| formula | symmetry | case | functional | remark | top zone-centre optical mode [cm-1] | measured |
|---|---|---|---|---|---|---|
| cubic Cs₂PbF₆ | #225 | lattice parameters set to Cs₂GeF₆ values | DFT-PBE | without LO-TO splitting | 473 | - |
| tausonite (STO) | - | [110], [001] shear strain component = +2.25% | CHGNet 0.3.0 (machine-learned potential) | without LO-TO splitting | 484 | unstrained SrTiO3 (cubic perovskite, Pm-3m): highest zone-centre phonon = 544 cm⁻¹ (single crystal, 300 K, infrared ellipsometry) |
| cubic Li₃Ag | #225 | - | DFT (LDA) | without LO-TO splitting | 379 | - |
| tetragonal ReMoO₆ | #99 | - | PET-MAD-S 1.6 (machine-learned potential) | without LO-TO splitting | 900 | - |
| Al3PAs2 | P3m1 | - | DFT-PBE | without LO-TO splitting | 419 | - |
| GaAlPSb | Pmm2 | - | DFT-PBE | without LO-TO splitting | 384 | - |
| rhombohedral Bi₃Sb₅ | #160 | - | DFT-PBE | without LO-TO splitting | 141 | - |
| CsCl-type TmCd | - | - | MACE-MPA-0 (machine-learned potential) | without LO-TO splitting | 101 | - |
| orthorhombic Al₄PAs₂Sb | #25 | - | DFT-PBEsol | without LO-TO splitting | 413 | - |
| alpha-diplatinum silicide | - | biaxial ε∥ = +1%, (001) plane | DFT-PBEsol | without LO-TO splitting | 337 | - |
| A-type lutetia | - | - | DFT-PBE | without LO-TO splitting | 522 | Lu2O3 (Ia-3): highest zone-centre phonon = 612 cm⁻¹ (Raman) |
| rhombohedral GaInAsBi | #160 | - | PBEsol+D3(BJ) | without LO-TO splitting | 250 | - |
| orthorhombic GeTaCSn | #25 | - | PET-OMat-S (machine-learned potential) | doubtful: it relaxed to a cell whose proportions differ from the given one's by over 8%; without LO-TO splitting | 622 | - |
| tetragonal CoPd₂NiAl₄ | #107 | - | SevenNet-l3i5 (machine-learned potential) | without LO-TO splitting | 331 | - |
| tetragonal Sn₂ZrTiO₆ | #99 | - | SevenNet-l3i5 (machine-learned potential) | without LO-TO splitting | 870 | - |
| CsCl-type iron monoaluminide | - | biaxial ε∥ = +0.8%, (001) plane | DFT-PBE | without LO-TO splitting | 343 | - |
| cubic ThNi₂ | #227 | - | DFT-PBEsol | without LO-TO splitting | 252 | - |
| orthorhombic potassium tetrafluoroaluminate | #65 | - | DFT-PBEsol | without LO-TO splitting | 746 | - |
| cubic Eu₂SrIrO₆ | #225 | - | MACE-MPA-0 (machine-learned potential) | without LO-TO splitting | 783 | - |
| monoclinic W₇Co | #12 | - | EAM (force field) | not the ground state; without LO-TO splitting | 243 | - |
| orthorhombic titanium monosilicide | #65 | ε_biax = +2% in the (001) plane, all other strains zero | DFT-PBE | without LO-TO splitting | 332 | - |
| diamond-cubic germanium | - | - | PET-OMat-S (machine-learned potential) | without LO-TO splitting | 277 | highest zone-centre phonon = 300.6 cm⁻¹ (diamond, Raman) |
| alpha-GeTe | R3m | - | MACE-MPA-0 (machine-learned potential) | without LO-TO splitting | 140 | highest zone-centre phonon = 122 cm⁻¹ (rhombohedral, A1 mode, Raman) |
| cubic CdZnAl₄O₈ | #216 | - | MACE-MPA-0 (machine-learned potential) | without LO-TO splitting | 787 | - |
| trigonal InGaPAs | #156 | at p = 2 GPa | GFN1-xTB (tight binding) | without LO-TO splitting | 334 | - |
| rhombohedral HfTi₂Nb₂N₅ | #166 | - | PET-MAD-S 1.6 (machine-learned potential) | without LO-TO splitting | 569 | - |
| tetragonal Hg₃SSe₂ | #119 | lattice parameters set to Cd₃SSe₂ values | DFT-PBE | without LO-TO splitting | 227 | - |
| rhombohedral ReSSe | #160 | - | DFT (LDA) | without LO-TO splitting | 375 | - |
| rhombohedral GaAlP₂ | #160 | - | DFT-r2SCAN | without LO-TO splitting | 443 | - |
| HfSnO4 | P-4m2 | - | DFT-PBE | without LO-TO splitting | 669 | - |
| SrSbP | P4/nmm | - | SevenNet-l3i5 (machine-learned potential) | without LO-TO splitting | 342 | - |
| Sb2S3 | - | sheet | PET-OMat-S (machine-learned potential) | without LO-TO splitting | 279 | - |